cubic Mg<sub>2</sub>SiO<sub>4</sub> (Fd-3m), +1.6% biaxial strain in the (001) plane, other dimensions held; r2SCAN; calculated energy gap: 5.52 eV [experiment: unstrained Mg2SiO4 (forsterite, Pnma): band gap = 7.8 eV]
θ-TaN, at 12 GPa; r2SCAN; relative volume change: -3.076 %
ZnSe, -2.4% uniaxial strain along [001]; Stillinger-Weber (force field); atomic volume: 22.6 Å^3/atom [experiment: unstrained ZnSe (F-43m): volume = 22.55 Å³/atom (diffraction)]
Au2AgSn (P-6m2); PBEsol; E<sub>form</sub>: 0.00 eV atom⁻¹
CdTe, +3% biaxial strain in the (001) plane, other dimensions held; B3LYP; calculated energy gap: 1.55 eV [experiment: unstrained CdTe (zincblende, F-43m): band gap = 1.56 eV (300 K)]
rock-salt AgCl (Fm-3m), at 4 GPa; r2SCAN; harmonic average of the effective mass of holes over crystal directions: 0.651 m_e
NbIr (Pmma), on the lattice of WIr; r2SCAN (remark: doubtful); Fermi-surface average of v<sub>F</sub>: 4.710 10⁵ m/s
body-centered cubic Na, at 8 GPa; r2SCAN; mean density of states in a window of roughly ±0.2 eV centred on E<sub>F</sub>: 0.347 states/eV per atom; Fermi-surface average of v<sub>F</sub>: 12.23 10⁵ m/s; directionally averaged bare plasma frequency: 7.442 eV; orientation-averaged ρλ product: 10.60 10⁻¹⁶ Ω m² [experiment: Na (Im-3m) at ambient pressure: plasma energy = 5.7 eV (Drude fit to optical data)]